According to r2SCAN, HfZr in P-6m2 has a heat of formation of 0.0 eV/atom.
According to r2SCAN+rVV10, Ag₂ZnSnTe₃S in No. 8 has a heat of formation of -0.3 eV/atom.
At the r2SCAN level, Hf₄AlSi in No. 97 shows a heat of formation of -0.6 eV/atom.
According to r2SCAN, LiHoGe in No. 189 has a heat of formation of -0.8 eV/atom.
According to r2SCAN, NaLa₂Rh₃PdGe₃ in No. 115 has a heat of formation of -0.7 eV/atom.
At the r2SCAN+rVV10 level, CrP₂Se₆ in No. 146 shows a heat of formation of -0.3 eV/atom.
At the r2SCAN+rVV10 level, SrZrSiO₅ in No. 15 shows a heat of formation of -3.5 eV/atom.
According to r2SCAN, OsPdSb₆ in No. 201 has a heat of formation of -0.2 eV/atom.
According to r2SCAN, eta-Mo₃Mn₃C has a heat of formation of 0.0 eV/atom.
According to r2SCAN, Gd₇InNb₈O₃₂ in No. 5 has a heat of formation of -3.3 eV/atom.
According to r2SCAN, MgZn₇Se₈ in No. 216 has a heat of formation of -0.9 eV/atom.
According to r2SCAN, LaRh5Si2 in Immm has a heat of formation of -0.8 eV/atom.
According to r2SCAN+rVV10, Zr2CuSi2 in C2/m has a heat of formation of -0.8 eV/atom.
According to HSEsol, KLiTe in No. 129 has a heat of formation of -1.2 eV/atom.
At the HSE06 level, In₄SnS₄ in No. 205 shows a heat of formation of -0.6 eV/atom.
At the r2SCAN+rVV10 level, La4AuTe3 in Cmmm shows a heat of formation of -1.6 eV/atom.
According to r2SCAN+rVV10, Al8As7N in C2 (no spin) has a heat of formation of -0.6 eV/atom.
According to r2SCAN, BaPb₃O₄ in No. 190 has a heat of formation of -1.7 eV/atom.
At the r2SCAN level, Pr₂₄Mg₇Pt in No. 123 shows a heat of formation of -0.1 eV/atom.
At the r2SCAN level, Hf₅ZrC₅ in No. 8 shows a heat of formation of -1.0 eV/atom.
According to r2SCAN+rVV10, AgAlP₂S₆ in No. 43 has a heat of formation of -0.5 eV/atom.
According to r2SCANh, thorium oxytelluride (ThOTe) in No. 129 has a heat of formation of -3.0 eV/atom.
At the r2SCAN+rVV10 level, Y₆Al₂N in No. 225 shows a heat of formation of -0.6 eV/atom.
At the r2SCAN level, Sc₅Sb₃ in No. 193 shows a heat of formation of -1.0 eV/atom. In the lab, Sc5Sb3 (Pnma) shows a formation enthalpy of -0.989 eV per atom (give or take 0.029, at 298 K, by direct synthesis calorimetry).
According to r2SCAN, Ba₂CuS₃ in No. 71 has a heat of formation of -1.7 eV/atom.
According to r2SCAN, Zr2Be2Pb in P4/mbm has a heat of formation of -0.2 eV/atom.
According to r2SCANh, LuBi₁₅O₂₄ in No. 1 has a heat of formation of -1.4 eV/atom.
At the r2SCAN level, D022 Mn₃Ge shows a heat of formation of -0.2 eV/atom.
According to r2SCAN, Dy₃Ag₃Sb₄ in No. 220 has a heat of formation of -0.7 eV/atom.
According to r2SCAN, CaRu4As12 in Im-3 has a heat of formation of -0.5 eV/atom.
According to r2SCAN+rVV10, KGeON in No. 29 has a heat of formation of -1.2 eV/atom.
According to r2SCAN, cubic perovskite calcium titanate has a heat of formation of -3.4 eV/atom. Experimentally, CaTiO3 (Pnma) has a formation enthalpy of -1660.6 kJ/mol, or -3.4422 eV/atom (298 K).